Computed values

- wurtzite indium(III) antimonide (P6₃mc): DFT-PBE lowest Γ-point phonon frequency excluding acoustic modes (imaginary reported as negative) 30.00 1/cm
- TaNbO5 (P21/m): DFT-PBEsol computed lowest direct bandgap 2.791 eV
- tetragonal MnFeCu₃Ni₃ (P4̄m2), keeping the MnFePd₃Ni₃ lattice: DFT-PBEsol computed E_gap 0.00 eV
- half-Heusler MgAuSn (F-43m): DFT-PBEsol DOS near E_F (about ±0.2 eV) 0.339 states/eV per atom, average band velocity magnitude at E_F 10.09 10⁵ m/s, directionally averaged bare plasma frequency 6.624 eV, direction-averaged resistivity scaling figure of merit (ρ_0λ) 12.09 10⁻¹⁶ Ω m²
- orthorhombic LiCaN (Pnma), -2% (001) biaxial strain: vdW-DF E_strain 5.258 meV per atom, mean in-plane stress σ_∥ (positive = tensile) -2.856 GPa
- monoclinic ScGaO₃ (C2/m), keeping the LuGaO₃ lattice: DFT-r2SCAN computed E_gap 3.59 eV
- monoclinic HfRu₂NbO₈ (P2/m): SevenNet-l3i5 (machine-learned potential) G_H 75.30 GPa, Hill-averaged Young's modulus 204.0 GPa
- monoclinic W₂MoSi₆ (C2/m), uniaxial [100] strain of -1.5%: PET-OMat-S (machine-learned potential) average volume per atom 13.5 Å³/atom
- Zr5CN4 (C2/m), +3% biaxial strain in the (001) plane: DFT-PBEsol distance from Zr to its farthest first-shell neighbor 2.378 angstrom, lattice strain Δd/d_0 of the (001) planes -1.615 %
- monoclinic GeSi₂N₄ (P2₁/m), uniaxial [010] strain of +1.6%: PET-OMat-S+D3(BJ) (machine-learned potential) average volume per atom 11.2 Å³/atom
- fluorite MgF2 (Fm-3m): GW (G₀W₀@PBE) computed E_gap 10.06 eV [measured: MgF2 (P42/mnm): band gap 12.4 eV (reflectance)]
- SnS, sheet, on the lattice of SnSe: DFT-PBE lowest Γ-point phonon frequency excluding acoustic modes (imaginary reported as negative) 54.89 1/cm
- As₆SSe₄Te₄, 2D sheet: DFT-r2SCAN (remark: doubtful) VBM depth below vacuum 5.41 eV
- trigonal BaSrCaMgSi₂O₈ (P3m1), uniaxial [0001] strain of +3%: rigid-ion Morse (force field) E_strain 7.110 meV per atom, axial stress under uniaxial loading (tensile positive) 5.522 GPa
- Zn2SeTe (P3m1), at 8 GPa: PW91 lowest Γ-point phonon frequency excluding acoustic modes (imaginary reported as negative) 22.29 1/cm
- tetragonal MgZr₂N₃Cl (P4/mmm): DFT-PBEsol formation energy per atom -1.51 eV per atom